First-principles data

Pd4K2As2F (R-3m) | r2SCAN meta-GGA | volume per atom: 20 Å³/atom
AuRbBr3 (I4/mmm) | r2SCAN meta-GGA | volume per atom: 34 Å³/atom [observed: AuRbBr3 (C2/m): volume = 33.93 Å³/atom (diffraction)]
NaPt2Si2 (P4/nmm), no spin | DFT (PBE) | volume per atom: 17 Å³/atom
VO (Cmcm) | r2SCAN meta-GGA | volume per atom: 10 Å³/atom [observed: VO (Fm-3m): volume = 8.57 Å³/atom (diffraction)]
K3VO4 (Pnma), no spin | r2SCAN+U | volume per atom: 17 Å³/atom [observed: K3VO4 (I-42m): volume = 17.82 Å³/atom (diffraction)]
Zr3Si (Pm-3n) | r2SCAN meta-GGA | volume per atom: 20 Å³/atom
GaBi2Te3Cl3 (R-3), NSP calculation | r2SCAN+rVV10 | volume per atom: 30 Å³/atom
TaCuF6 (Fm-3m) | r2SCAN meta-GGA | volume per atom: 17 Å³/atom
SbSeI (Pnma) | r2SCAN meta-GGA | volume per atom: 36 Å³/atom [observed: volume = 31.15 Å³/atom (diffraction)]
Rb2MnF5 (P4/mmm) | r2SCAN meta-GGA | volume per atom: 19 Å³/atom
Li2CuSb (F-43m) | r2SCAN meta-GGA | volume per atom: 16 Å³/atom
K2NaInAs2 (Ibam) | DFT (PBE) | volume per atom: 30 Å³/atom [observed: volume = 29.26 Å³/atom (diffraction)]